DFT results

revTPSS predicts that the lead zinc tin sulfide PbZn<sub>2</sub>SnS<sub>4</sub> [No. 47] has an electronic DOS in a window of about ±0.2 eV centered on the Fermi energy of 0.199 states/eV per atom. DFT-HSE06 gives Cd2HgZnTe4 [Cm] (+4.5% shear strain between [001] and [010]) a calculated minimum direct band gap of 1.037 eV, a strain energy per atom of 3.991 meV per atom and a tangential stress of 0.842 GPa. TASK gives Cs2SCl2Br4 [I4/mmm] a hole effective mass (harmonic mean over directions) of 2.124 m_0. r²SCAN0 gives Si<sub>13</sub>C [No. 44] a calculated bandgap of 1.24 eV. In the lab, CdTe (F-43m) shows a = 6.477 Å (sphalerite, 298 K) and a density of 5.8 g/cm³ (zincblende, 300 K). DFT-r2SCAN gives zinc-blende CdTe [F-43m] an a-axis length of 6.558 angstrom, a mass density of 5.652 g/cm³ and a nearest-neighbor distance averaged over all atoms of 2.840 angstrom. MS0 gives RuPt2Al4 [C2/m] a calculated bandgap of 0.00 eV. r²SCAN+D3(BJ) gives krypton difluoride [No. 139] (at 4 GPa) a calculated bandgap of 3.29 eV. SevenNet-0 (machine-learned potential) predicts that the silver zinc gallium telluride AgZn<sub>2</sub>GaTe<sub>4</sub> [No. 121] has a mean atomic volume of 30.6 A^3/atom. In experiments on WSi2 (hexagonal, P6222), the band gap is 0.4 eV (film, resistivity vs temperature). r²SCAN+rVV10 predicts that tungsten disilicide [No. 63] has a calculated bandgap of 0.00 eV. DFT-HSE06 gives Sn<sub>3</sub>PtS<sub>7</sub>Te [No. 160] (uniaxially strained by +1% along [0001]) a calculated bandgap of 1.14 eV. OFR2 gives zirconium monotelluride [No. 187] an electronic DOS in a window of about ±0.2 eV centered on the Fermi energy of 0.152 states/eV per atom and an avg. Fermi velocity v<sub>F</sub> of 2.701 10⁵ m/s. In the lab, unstrained SnO2 (P42/mnm) shows a volume of 11.91 Å³/atom (diffraction). DFT-r2SCAN gives alpha-PbO2-type tin dioxide (biaxial ε<sub>∥</sub> = -4.5%, (100) plane) a mean atomic volume of 11.4 A^3/atom.